DFT results

According to GGA-PBEsol, L10 PtFe [P4/mmm] has a volume per atom of 13.5 Å^3/atom. In the lab, PtFe (P4/mmm) shows a volume of 13.70 Å³/atom (diffraction).
At the PBE+D3(BJ) level, Bi2Te2Se [R-3m] shows a volume per atom of 31.5 Å^3/atom.
According to bond-order (force field), Cd2 Se1 Te1 [No. 160] has a volume per atom of 30.7 Å^3/atom.
At the GGA-PBEsol level, AlInGa8Sb10 [Pm] shows a volume per atom of 29.3 Å^3/atom.
According to PET-OMAD-S (machine-learned potential), monoclinic GaAlO₃ [No. 12] has a volume per atom of 9.9 Å^3/atom.
At the rev-vdW-DF2 level, As4 S4 Se1 Te1 [No. 44] shows a volume per atom of 26.3 Å^3/atom.
At the MACE-MPA-0 (machine-learned potential) level, As2 Mo1 [No. 139] shows a volume per atom of 16.0 Å^3/atom. When As2 Mo1 (C2) is measured, the volume is 16.77 Å³/atom (diffraction).
According to r2SCAN+rVV10, NbOI2 [C2] has a volume per atom of 27.1 Å^3/atom.
According to GGA-PBEsol, Al1 Ti1 [No. 47] has a volume per atom of 16.3 Å^3/atom.
According to GGA-PBEsol, As1 P5 Ta6 [No. 189] has a volume per atom of 15.7 Å^3/atom.
According to PET-OMAD-S+D3(BJ) (machine-learned potential), chalcopyrite CuAlS₂ has a volume per atom of 17.5 Å^3/atom. Experimentally, it has a volume of 18.57 Å³/atom (diffraction).
At the PBE+D3(BJ) level, S5 Se2 Sn4 Te1 [No. 6] shows a volume per atom of 24.5 Å^3/atom.